First-principles data

formula; symmetry; case; theory; remark; result; lab value
NaInSeTe; Cc; neutral Se vacancy, 32-atom cell, from the pure elements; HSE06; doubtful: it includes the strain energy of another functional's geometry; defect formation energy 2.09 eV; -
CoNi2; Immm; neutral vacancy on the nickel sublattice, supercell of 27 atoms, under nickel-rich conditions; r2SCAN+rVV10; doubtful: it includes the strain energy of another functional's geometry; defect formation energy 1.83 eV; -
In2GaP2As; P-3m1; (11-20) face, film 9.5 angstroms in thickness; PBEsol; -; theoretical band gap 0.00 eV; -
NbVFe2; P4/mmm; neutral vacancy on the vanadium sublattice, 32-site supercell; PBEsol+DMFT; -; "largest local d moment surviving at long times in the paramagnet 0.832 μB; max. d-shell μ_inst 1.966 μB"; -
LaPtAuSi2; P4/nmm; -; optB86b-vdW; -; N(E) within ~0.2 eV of EF 0.323 states/eV per atom; -
Fe2Pd8Au; -; (001)-oriented slab, film thickness ~12 Å, plane indexed on the ordered lattice, Ni replacing the outermost Pd atoms; HSE06; doubtful: the cells may be in different spin or electronic states, so their differences needn't come from the stated change; "N(E) within ~0.2 eV of EF 0.315 states/eV per atom; spin polarisation near the Fermi level -38.58 %; highest spin magnetic moment among all atomic sites 3.814 μB"; -
ordered In0.4Ga0.6N; I-4m2; neutral native gallium interstitial, 50-site supercell; r2SCAN+D3(BJ); -; "theoretical widest DOS gap near the Fermi level EF 0.545 eV; theoretical ε(lowest unoccupied) − ε(highest occupied) 0.000 eV"; In0.4Ga0.6N (alloy, P63mc): band gap = 2.05 eV (film, optical transmission)
YHBrI; P-3m1; 2D sheet, 1-layer-thick film; r2SCAN+rVV10; doubtful; ionization energy 6.40 eV; -
CrMn2Ga; Fm-3m; neutral vacancy on the manganese sublattice, 32-atom simulation cell, with respect to the elemental phases; r2SCAN; doubtful; defect formation energy -3.13 eV; -
inverse Heusler Fe2CoGe; -; -; r2SCAN-L; -; "N(E) within ~0.4 eV of EF 0.540 states/eV per atom; spin polarisation near the Fermi level 6.05 %; highest spin magnetic moment among all atomic sites 2.661 μB"; -
WMoCrC3; P3m1; (11-20) face, film 8.5 angstroms in thickness; HSEsol; -; theoretical band gap 0.00 eV; -
ordered Mg0.75Zn0.25O; Cm; (010) face, film 6.6 angstroms in thickness; PBEsol; -; theoretical band gap 2.52 eV; -
Zr3Ga3Al; -; (100)-oriented slab, film thickness ~10 Å, plane indexed on the ordered lattice, In replacing the outermost Al atoms; r2SCAN; -; N(E) within ~0.2 eV of EF 0.410 states/eV per atom; -
Ni3GeSi2; P2_1/m; -; r2SCAN; -; cell volume per atom 11.9 Å³ per atom; -
Ba2Zn4InGe3; P-4m2; -; PBEsol; -; N(E) within ~0.4 eV of EF 0.292 states/eV per atom; -
TaRhCuGa; F-43m; -; r2SCAN; -; cell volume per atom 14.4 Å³ per atom; -
α-K2ZnBr4; P2_1/m; -; HSE06; -; "length of lattice vector a 7.442 Å; unit-cell parameter b 7.612 Å; lattice parameter c 9.167 Å; conventional unit cell angle β 108.2 °"; a = 7.215, c = 9.188 Å (X-ray diffraction, on the paper's own axes)
Sc2Bi2Se4TeS; C2/m; -; LAK; -; theoretical band gap 1.22 eV; -
ordered TaW0.5Mo0.5; P4/mmm; (110) face, film 9.1 angstroms in thickness; WC; doubtful: it includes the strain energy of another functional's geometry; surface energy per unit area 3.18 J m-2; -
WAl3; C2/m; substitutional zirconium on the tungsten site (11-fold site), dopant: Zr, 25%; HSE06; -; N(E) within ~0.4 eV of EF 0.260 states/eV per atom; -
Hf2Zr3C2N3; Cm; neutral Zr vacancy (next to 3 C and 3 N), 30-atom cell, from the pure elements; PBEsol; -; defect formation energy 6.07 eV; -
Zr5N2; P-1; -; r2SCAN-L; -; N(E) within ~0.4 eV of EF 0.694 states/eV per atom; -
Hf3C2N; P-3m1; (10-10) face, film 5.6 angstroms in thickness; PBEsol; -; surface energy per unit area 4.13 J m-2; -
K4IrO4; C2/m; substitutional chlorine on the oxygen site, 1 of 16 replaced; HISS; -; "theoretical widest DOS gap near the Fermi level EF 2.782 eV; theoretical ε(lowest unoccupied) − ε(highest occupied) 2.782 eV; total magnetic moment per cell 11 μB; highest spin magnetic moment among all atomic sites 1.527 μB"; -